Volume: theory against experiment

### Gd3ReO7 (Cmcm)
| source | value | notes |
|---|---|---|
| DFT-r2SCAN | 13.22 Å³/atom | calculated |
| PBE+U | 13.81 Å³/atom | calculated |
| expt. | 13.27 Å³/atom | diffraction |

### Magnéli phase Ti6O11 (P-1)
| source | value | notes |
|---|---|---|
| r2SCAN+U | 10.66 Å³/atom | calculated |
| DFT-r2SCAN | 10.52 Å³/atom | calculated |
| expt. | 10.53 Å³/atom | diffraction |

### Ruddlesden–Popper Cs2CdCl4 (I4/mmm)
| source | value | notes |
|---|---|---|
| DFT-PBE | 35.36 Å³/atom | calculated |
| DFT (LDA) | 30.64 Å³/atom | calculated |
| DFT-r2SCAN | 33.95 Å³/atom | calculated |
| PBE+D3(BJ) | 33.64 Å³/atom | calculated |
| SevenNet-l3i5 (machine-learned potential) | 35.47 Å³/atom | calculated |
| optB88-vdW | 33.49 Å³/atom | calculated |
| DFT-PBEsol | 32.81 Å³/atom | calculated |
| DFT-HSE06 | 34.58 Å³/atom | calculated |
| expt. | 33.36 Å³/atom | diffraction |

### O3-NaRhO2
| source | value | notes |
|---|---|---|
| DFT (LDA) | 10.31 Å³/atom | calculated |
| DFT-HSE06 | 10.69 Å³/atom | calculated |
| SevenNet-0+D3(BJ) (machine-learned potential) | 10.97 Å³/atom | calculated |
| CHGNet 0.3.0 (machine-learned potential) | 11.18 Å³/atom | calculated |
| DFT-PBEsol | 10.71 Å³/atom | calculated |
| PET-OMat-S (machine-learned potential) | 11.12 Å³/atom | calculated |
| DFT-r2SCAN | 10.74 Å³/atom | calculated |
| DFT-PBE | 11.25 Å³/atom | calculated |
| expt. | 10.75 Å³/atom | diffraction |

### CHF2KO4S2 (P21/c)
| source | value | notes |
|---|---|---|
| r2SCAN+rVV10 | 13.51 Å³/atom | calculated |
| expt. | 14.41 Å³/atom | 294 K, diffraction |

### Cs3GeF7 (P4/mbm)
| source | value | notes |
|---|---|---|
| DFT-r2SCAN | 19.84 Å³/atom | calculated |
| expt. | 20.06 Å³/atom | diffraction |

### C20H16Cl2N2O4Zn2 (P-1)
| source | value | notes |
|---|---|---|
| r2SCAN+rVV10 | 10.46 Å³/atom | calculated |
| expt. | 10.88 Å³/atom | 100 K, diffraction |

### Na3FeO3 (P21/c)
| source | value | notes |
|---|---|---|
| DFT-r2SCAN | 13.4 Å³/atom | calculated |
| PBE+U | 14.12 Å³/atom | calculated |
| r2SCAN+U | 13.5 Å³/atom | calculated |
| expt. | 13.73 Å³/atom | diffraction |

### beta-NbPt3
| source | value | notes |
|---|---|---|
| DFT-r2SCAN | 15.65 Å³/atom | calculated |
| DFT-PBE | 15.93 Å³/atom | calculated |
| rVV10 | 16.45 Å³/atom | calculated |
| vdW-DF-cx | 15.47 Å³/atom | calculated |
| DFT (LDA) | 15.11 Å³/atom | calculated |
| DFT-PBEsol | 15.36 Å³/atom | calculated |
| DFT-HSE06 | 15.45 Å³/atom | calculated |
| SCAN | 15.34 Å³/atom | calculated |
| expt. | 15.35 Å³/atom | diffraction |

### Lu5Ir2 (C2/c)
| source | value | notes |
|---|---|---|
| r2SCAN+SOC | 24.02 Å³/atom | calculated |
| MACE-MPA-0 (machine-learned potential) | 24.58 Å³/atom | calculated |
| DFT-r2SCAN | 24.13 Å³/atom | calculated |
| PET-MAD-S 1.6 (machine-learned potential) | 23.95 Å³/atom | calculated |
| DFT-PBEsol | 23.47 Å³/atom | calculated |
| r2SCAN+rVV10 | 23.77 Å³/atom | calculated |
| expt. | 23.72 Å³/atom | diffraction |

### C4H14F4N2Si (P21/c)
| source | value | notes |
|---|---|---|
| r2SCAN+rVV10 | 7.84 Å³/atom | calculated |
| expt. | 8.40 Å³/atom | 150 K, diffraction |

### wurtz-kesterite Li2CoSnS4
| source | value | notes |
|---|---|---|
| DFT-r2SCAN | 21.21 Å³/atom | calculated |
| DFT-PBE | 21.51 Å³/atom | calculated |
| expt. | 21.15 Å³/atom | 296 K, diffraction |

### CuAuSe4 (P21/m)
| source | value | notes |
|---|---|---|
| DFT-PBE | 23.19 Å³/atom | calculated |
| DFT-r2SCAN | 22.6 Å³/atom | calculated |
| expt. | 21.67 Å³/atom | diffraction |

### C8H5NO2 (P-1)
| source | value | notes |
|---|---|---|
| r2SCAN+rVV10 | 9.83 Å³/atom | calculated |
| expt. | 10.58 Å³/atom | 296 K, diffraction |

### C6H12O2N2 (P-1)
| source | value | notes |
|---|---|---|
| r2SCAN+rVV10 | 7.52 Å³/atom | calculated |
| expt. | 8.27 Å³/atom | 273 K, diffraction |

### CoO2 (Cm)
| source | value | notes |
|---|---|---|
| r2SCAN+U+rVV10 | 9.86 Å³/atom | calculated |
| expt. | 10.12 Å³/atom | diffraction |